First-principles data

alpha-germanium monotelluride (space group R3m) by r2SCAN+rVV10 → a-axis lattice constant 4.172 Å, lattice constant c 10.810 Å [measured: a = 4.16, c = 10.677 Å (powder XRD)]
K2CuGa3Se6 (space group C2/c) by PBE+D3 → a-axis lattice constant 10.996 Å, lattice constant b 11.016 Å, lattice constant c 20.739 Å, β 97.69 deg
B20 RuGe (space group P213) by vdW-DF-cx → a-axis lattice constant 4.837 Å [measured: a = 4.846 Å (FeSi type, x-ray diffraction)]
β-NiGa by vdW-DF-cx → a-axis lattice constant 2.883 Å [measured: a = 2.886 Å (B2)]
bismuth oxide iodate (BiO(IO3)) (space group Pca2_1) by DFT-PBE → a-axis lattice constant 5.726 Å, lattice constant b 11.286 Å, lattice constant c 5.802 Å [measured: a = 5.658, b = 11.039, c = 5.748 Å (296 K, diffraction, on the paper's own axes)]
Pr2Te4O11 (space group C2/c) by PBE+D3 → a-axis lattice constant 12.742 Å, lattice constant b 5.271 Å, lattice constant c 16.367 Å, β 106.05 deg
tetragonal tungsten disilicide (space group I4/mmm) by vdW-DF2 → a-axis lattice constant 3.297 Å, lattice constant c 7.987 Å [measured: a = 3.211, c = 7.829 Å (C11, tetragonal)]
erbium(III) chloride (ErCl3) (space group C2/m) by DFT-r2SCAN → a-axis lattice constant 6.818 Å, lattice constant b 11.778 Å, lattice constant c 6.573 Å
skutterudite rhodium triantimonide by DFT-PBEsol → a-axis lattice constant 9.247 Å [measured: a = 9.23 Å (CoAs3 type)]
Heusler Ru2HfSn (space group Fm-3m) by DFT-HSE06 → a-axis lattice constant 6.385 Å
Lu5Sn3 (space group P63/mcm) by revPBE+D3 → a-axis lattice constant 8.658 Å, lattice constant c 6.254 Å
Hf3Si2 (space group P4/mbm) by DFT-HSE06 → a-axis lattice constant 6.981 Å, lattice constant c 3.666 Å [measured: a = 6.988, c = 3.675 Å (X-ray diffraction)]